Computed values

Within r2SCAN+D3(BJ)-ATM, ordered Hf0.5Ti0.5Au in P4mm (under biaxial strain of -2.25% in the (001) plane) is found to have a volume of 17.6 A^3/atom.
Experimentally, Cl6Cs2LiSc (R-3m) at ambient pressure has a volume of 27.66 Å³/atom (diffraction). Cl6Cs2LiSc in Fm-3m (under 1 GPa) was studied in TPSS, where its volume equals 26.6 A^3/atom.
AgCuFrPo2 in I-4m2 was studied in DFT-HSE06, where its volume equals 34.1 A^3/atom.
Within DFT-PBEsol, In2PdNi in P4/mmm is found to have a volume of 16.1 A^3/atom.